crystal	space group	system	method	remark	result	observed
InAlSe2	Cm	Zn substituting for Al (site 3 of 3), 16.7% Zn	DFT-LDA	-	calculated electronic gap between occupied and empty levels 0.000 eV	-
HfSSnTe3	Pm, no. 6	sheet, 2 layers	LDA+SOC	doubtful	density of states within about 0.2 eV of the Fermi energy 0.285 states/eV per atom	-
S3Se4Sn4Te	P3m1, no. 156	sheet, 1 layer	optB86b-vdW	-	valence band maximum below the vacuum level 6.10 eV	-
MoN3TaW	R3, no. 146	substitutional lead impurity at the tungsten site (PbW), under +0.75% of biaxial strain in the (0001) plane, 1 in 4	GGA-PBEsol	-	density of states within about 0.4 eV of the Fermi energy 0.432 states/eV per atom	-
AlMg	P2/m, no. 10	substitutional lithium impurity at the magnesium site (LiMg) (13-fold site), 16.7% Li	DFT-LDA	-	density of states within about 0.4 eV of the Fermi energy 0.404 states/eV per atom	-
rutile-type silica	-	(110) face, 5.9 Å film	GGA-PBE	-	calculated band gap Eg 4.02 eV	bulk SiO2 (P42/mnm): optical gap 8.75 eV (single crystal, 290 K, optical absorption threshold)
Al7Cu	C2/m, no. 12	neutral copper antisite on the aluminum site (CuAl) (site 2 of 4), 32-atom cell	optB88-vdW	-	density of states within about 0.4 eV of the Fermi energy 0.364 states/eV per atom	-
ordered Mg0.5Cd0.5Se	P3m1, no. 156	(11-20) face, 8.6 Å film	SCAN	doubtful: it includes the strain energy of another functional's geometry	surface energy per unit area 0.41 J m-2	-
HfO8TiZr2	I-4, no. 82	neutral zirconium-site vacancy (VZr) (4-fold site), 24-atom cell, from the pure elements	rev-vdW-DF2	doubtful: it includes the strain energy of another functional's geometry	formation enthalpy 15.66 eV	-
ordered MoS1.5Se0.5	P3m1, no. 156	-	HSE03	-	calculated maximum bandgap in the neighbourhood of the Fermi energy 1.062 eV; calculated electronic gap between occupied and empty levels 1.062 eV	MoS1.5Se0.5 (alloy, P63/mmc): optical gap 1.79 eV (1 layer, photoluminescence)
potassium hexafluorotitanate	P-3m1, no. 164	-	SevenNet-0 (machine-learned potential)	-	formation energy per atom -3.25 eV per atom	-
tetragonal InTe	I4/mcm	(101) surface, 11.1 Å film	GGA-PBE	-	valence band maximum below the vacuum level 4.65 eV	-
chalcopyrite ZnGeAs2	I-42d	neutral Ge vacancy, 32-atom cell, from the pure elements	PET-MAD-S 1.6 (machine-learned potential)	-	formation enthalpy 3.32 eV	-
CrHfN3Ti	Imm2, no. 44	(010) face, 6.5 Å film	vdW-DF-cx	-	net spin moment 0.41 μ_B/atom	-
InY2	P63/mmc, no. 194	(11-20) face, 5.3 Å film	GGA-PBEsol	-	surface energy per unit area 1.02 J m-2	-
TaNbSi	-	(11-20) film, about 8 Å thick	GGA-PBE	-	E_vac − EF 4.18 eV	-
zirconium	-	(10-10) film, about 11 Å thick, with Ta for the outermost Zr	DFT-LDA	-	density of states within about 0.2 eV of the Fermi energy 1.559 states/eV per atom	-
NTiZr	Pmn21, no. 31	(100) face, 7.8 Å film	GGA-PBEsol	-	E_vac − EF 3.10 eV	-
Cd2S3SeZn2	P3m1, no. 156	substitutional phosphorus impurity at the sulfur site (PS) (next to 3 Cd and 1 Zn), 16.7% P	GGA-PBEsol	-	a-axis length 3.965 Å; lattice constant c 13.35 Å; mean dopant–neighbour distance over the 4 closest atoms 2.476 Å; change in cell volume per atom -0.275 %	-
LuFeGaO4	Cm	-	AM05	doubtful	density of states within about 0.4 eV of the Fermi energy 0.427 states/eV per atom; spin polarization around the Fermi energy -95.53 %	-
S6Se2Sn3Ti	Cm, no. 8	substitutional bromine impurity at the selenium site (BrSe) (next to 2 Sn and 1 Ti), 1 in 4	GGA-PBEsol	-	energy of substitution -1.01 eV	-
CZTSe	I-42m, no. 121	substitutional vanadium impurity at the tin site, 1 in 4	vdW-DF-cx	doubtful: it includes the strain energy of another functional's geometry	energy of substitution -0.09 eV	-
beta-brass (CuZn)	Pm-3m, no. 221	-	PBE+D3	-	density of states within about 0.2 eV of the Fermi energy 0.244 states/eV per atom; mean carrier speed at the Fermi energy 13.57 10⁵ m/s	-
aluminum monoxycarbide	P-6m2, no. 187	(11-20) face, 5.2 Å film	r²SCAN	-	CBM depth below vacuum 2.78 eV	-
Si2GeSn	R3m	Ga substituting for Sn, 1 in 7	AM05	doubtful: it includes the strain energy of another functional's geometry	energy of substitution -0.16 eV	-
InAs	-	(001) film, about 14 Å thick, with N for the outermost As	GGA-PBEsol	-	density of states within about 0.2 eV of the Fermi energy 0.683 states/eV per atom	-
MnSbSe3	-	sheet	GGA-PBE	not the ground state	E_vac − EF 4.68 eV	-
MnPtSb	F-43m	(110) surface, 8.8 Å film	BLYP	doubtful: it includes the strain energy of another functional's geometry	surface energy per unit area 0.60 J m-2	-
boron nitride	F-43m, no. 216	-	GGA-PBE	-	arithmetic mean of the Voigt and Reuss shear moduli 381.7 GPa; Young's modulus (Voigt–Reuss–Hill average) 854.2 GPa; elastic constant C11 779.7 GPa; elastic constant C12 170.5 GPa; elastic constant C44 443.9 GPa; ν_VRH 0.119	shear modulus 405 GPa (cubic (c-BN)), Young's modulus 850 GPa (cubic, ceramic, 298 K), C11 820 GPa (cubic (c-BN)), C12 190 GPa (cubic (c-BN)), C44 480 GPa (cubic), Poisson's ratio 0.15 (cubic)
In2NP	P3m1, no. 156	-	optB88-vdW	-	density of states within about 0.4 eV of the Fermi energy 0.117 states/eV per atom	-
Al3As5GaIn	Imm2, no. 44	(100) face, 6.1 Å film	GGA-PBEsol	doubtful	E_vac − EF 5.01 eV	-
MgO6Si2Zn	R3, no. 146	-	MACE-MPA-0 (machine-learned potential)	-	bulk modulus B 179 GPa	-